Crystal, Space group, Case, Method, Remark, Result, measured
BaZn2As2, Pnma, uniaxial strain ∥ [100]: +1.5%, LDA, -, V/N 21.9 Å³/atom, unstrained BaZn2As2 (Pnma): volume 23.19 Å³/atom (diffraction)
Mg3Pb3Zn2S8, C2/m, -, PBE, -, V/N 21.4 Å³/atom, -
ScSbSe2Te, -, "sheet, +2% biaxial strain in its plane", PW91, -, calculated bandgap 1.01 eV, -
ReSSe, R3m, -, PBE+D3(BJ), -, N(E) within ~0.2 eV of EF 0.690 states/eV per atom; mean Fermi speed 3.519 10⁵ m/s; arithmetic mean of the Voigt and Reuss shear moduli 32.78 GPa; Hill Young's modulus EH 82.31 GPa; elastic tensor component C11 148.6 GPa; elastic tensor component C12 9.44 GPa, -
MnCoNi2, Pmmm, -, SevenNet-0 (machine-learned potential), -, heat of formation 0.02 eV per atom, -
zirconium silicon sulfide, P4/nmm, -, PBEsol, -, K0 141 GPa, "bulk modulus 141 GPa (tetragonal PbFCl-type, high-pressure synchrotron XRD)"
2H-copper gallium oxide, -, (11-20) in-plane biaxial strain of -0.5%, LDA, -, me* 0.50 m_e, -
FePt2Ni9, Cmmm, +1.5% biaxial strain in the (001) plane, PBE, -, longest center-to-vertex distance in the Fe coordination polyhedron 2.603 Å; lattice strain Δd/d0 of the (001) planes -1.888 %, -
skippenite (Bi2Se2Te), R-3m, uniaxial strain ∥ [11-20]: +1.6%, LDA, -, E_strained − E_unstrained 1.352 meV per atom; uniaxial stress (tension positive) 0.928 GPa, -
ordered Ge0.5Si0.5O2, C2, "+1.5% biaxial strain parallel to (001), zero out-of-plane strain", PBE+D3(BJ), doubtful, hole conductivity effective mass (directional harmonic mean) 3.402 m_e, -
Ga2Al2N3Sb, Pm, -0.75% biaxial strain in the (001) plane, r2SCAN, -, longest center-to-vertex distance in the N coordination polyhedron 1.963 Å, -
ordered W0.5Mo0.5SSe, P3m1, (0001) in-plane biaxial strain of -3%, GFN1-xTB (tight binding), doubtful: it relaxed to a cell whose proportions differ from the given one's by over 8%, calculated bandgap 1.19 eV, "W0.5Mo0.5SSe (alloy, P63/mmc): optical gap 1.74 eV (nanostructure, UV-Vis absorbance)"
Ca3Ni2Al7, R-3m, -, PBE, -, largest local spin magnetic moment μ_spin 0.000 μB, -
cubic perovskite potassium iron(II) fluoride, -, -, r2SCAN, not the ground state, V/N 13.8 Å³/atom, volume 13.98 Å³/atom (diffraction)
Na3ClI2, P-3m1, (0001) in-plane biaxial strain of +3%, GW (G0W0 from LDA), -, calculated bandgap 5.33 eV, -
TiNb3CN3, P4/mmm, "+2% biaxial strain parallel to (001), zero out-of-plane strain", PBEsol, doubtful, E_strained − E_unstrained 18.05 meV per atom, -